Simulation summary

hexagonal AsSe (P63/mmc, no. 194), P = 4.5 GPa | r²SCAN+D3(BJ) | average volume per atom: 24 Å^3/atom [experimental value: AsSe (P21/c) at ambient pressure: volume 26.61 Å³/atom (diffraction)]
hexagonal Xe (P63/mmc, no. 194) | HSE06+BSE | ground-state direct-exciton binding energy: 1.533 eV | lowest bright exciton energy: 5.849 eV | index of refraction n at a wavelength of 589 nm accounting for electron-hole attraction: 1.596 [experimental value: Xe (fcc, Fm-3m): exciton binding energy 1.02 eV (Wannier series Rydberg from n>1 states; n=1 exciton deviates, exciton series spectra); Xe (solid, Fm-3m): refractive index 1.443 (at 546.1 nm, solid at the triple point)]
Hf2OsPdP2 (P-4m2) | PET-OMat-S (machine-learned potential) | bulk modulus B: 158 GPa
L10 CoPt (P4/mmm, no. 123) | LDA | net magnetization: 1.0 μ_B/atom [experimental value: net moment 1.2 μB/atom]
AmOBr, sheet, biaxially strained in plane by +2.25% | PBEsol (remark: doubtful) | calculated VBM–CBM gap: 0.0 eV
tetragonal Cr3FeCo4 (I4/mmm, no. 139), +1.5% (001) biaxial strain | MEAM (force field) (remark: doubtful: it relaxed to a cell whose proportions differ from the given one's by over 8%) | average volume per atom: 11 Å^3/atom
V3WCo2Ge3 (Amm2) | HISS | average DOS within approximately ±0.2 eV of the Fermi level: 0.405 states/eV per atom
TiPd4Ge3 (I4/mmm) | PBEsol (remark: without LO-TO splitting) | highest-frequency Γ mode without LO–TO splitting: 229 cm⁻¹
triclinic C10H5FN2 (P-1, no. 2), P = 1.5 GPa | DD-RSH-CAM | calculated VBM–CBM gap: 4.1 eV
rhombohedral SrBiFeNbO6 (R3, no. 146), -1.5% (0001) biaxial strain | rSCAN | largest atomic spin magnetic moment: 3.635 Bohr magnetons
monoclinic WNb6 (C2/m, no. 12) | r2SCAN | average DOS within approximately ±0.2 eV of the Fermi level: 1.258 states/eV per atom
rhombohedral RbRuF6 (R-3m, no. 166) | PET-OMat-S (machine-learned potential) | bulk modulus B: 14 GPa
triclinic HfZr2S5Te (P1, no. 1), +1% (001) biaxial strain | HSE06+D3 | calculated smallest direct gap: 1.921 eV | hole effective mass (harmonic mean over directions): 0.405 mₑ | E_strained − E_unstrained: 2.052 meV per atom | average of the two in-plane principal stresses (tension taken as positive): 1.385 GPa
tetragonal Nb3C2 (P4/mbm, no. 127) | PET-MAD-S 1.6 (machine-learned potential) | isotropic shear modulus μ (Hill approximation): 88.56 GPa | Young's modulus E in the Hill approximation: 235.3 GPa | c11: 343.7 GPa | c12: 239.3 GPa | c13: 142.3 GPa | c33: 338.1 GPa
orthorhombic V3Nb (Cmcm, no. 63) | PET-OMat-S (machine-learned potential) | formation energy: 0.1 eV/atom
rhombohedral Ca3MgC4N8 (R-3m, no. 166) | PBEsol | c13: 57.27 GPa | c33: 236.4 GPa | c44: 7.11 GPa | polycrystalline Poisson's ratio ν (Hill average): 0.374
rhombohedral La2PbI2 (R-3m, no. 166), +0.5% (001) biaxial strain | GW (G₀W₀@r²SCAN) | calculated VBM–CBM gap: 0.6 eV
cubic GdGaO3 (Pm-3m, no. 221) | mBEEF | hole effective mass (harmonic mean over directions): 0.735 mₑ | largest atomic spin magnetic moment: 6.820 Bohr magnetons | optical transition energy (median): 8.247 eV
monoclinic AsSb (C2/m, no. 12) | WC | average DOS within approximately ±0.2 eV of the Fermi level: 0.080 states/eV per atom
Ti2SiN (R-3m) | PBEsol | average DOS within approximately ±0.2 eV of the Fermi level: 0.647 states/eV per atom | mean carrier speed at the Fermi energy: 4.193 10⁵ m/s | isotropic shear modulus μ (Hill approximation): 51.98 GPa | Young's modulus E in the Hill approximation: 142.5 GPa | c11: 268.6 GPa | c12: 139.1 GPa
trigonal PdRu7Ge4 (P-3m1, no. 164) | MACE-MPA-0 (machine-learned potential) | lowest ω_opt(Γ) (< 0 if imaginary): 57.42 cm⁻¹
ZrS2 (P63mc), +0.5% biaxial strain in the (0001) plane | HSE06+D3 (remark: doubtful: differences from other cells or methods may come from unequal k-meshes, smearings or other settings) | electron effective mass: 0.74 mₑ
orthorhombic InAl3P4 (Amm2, no. 38), +2% biaxial (100) strain at constant perpendicular cell length | PBEsol (remark: without LO-TO splitting) | highest-frequency Γ mode without LO–TO splitting: 404 cm⁻¹
coesite (SiO2) (C2/c), -0.8% biaxial strain in the (010) plane | Vashishta (force field) | average volume per atom: 12 Å^3/atom [experimental value: unstrained SiO2 (C2/c): volume 11.45 Å³/atom (diffraction)]
HfFePd6 (P4/mmm) | HSE03 (remark: not the ground state; doubtful: the average over energy may be far from the value at the Fermi level itself, and can even change the other way) | average DOS within approximately ±0.4 eV of the Fermi level: 0.288 states/eV per atom
triclinic Cs2H2SSe (P-1, no. 2) | PBEsol (remark: doubtful) | hole effective mass (harmonic mean over directions): 1.005 mₑ
orthorhombic YAlGeO5 (Pbam, no. 55) | LAK | calculated VBM–CBM gap: 5.0 eV
tetragonal TiMn2Pt (P4/mmm, no. 123), ↑↑↓↓ | PBEsol | net magnetization: 0.0 μ_B/atom
tetragonal Hf8NiAg3 (P4/mmm, no. 123) | r2SCAN | formation energy: -0.2 eV/atom
orthorhombic Ge3Si3C2 (Pmm2, no. 25) | r2SCAN | average volume per atom: 16 Å^3/atom
trigonal Sn3Se2Te4 (P-3m1, no. 164) | rVV10 | average DOS within approximately ±0.2 eV of the Fermi level: 0.622 states/eV per atom
tetragonal La2CoPt3Ge4 (P-4m2, no. 115), ISPIN = 1 | PBEsol | average volume per atom: 19 Å^3/atom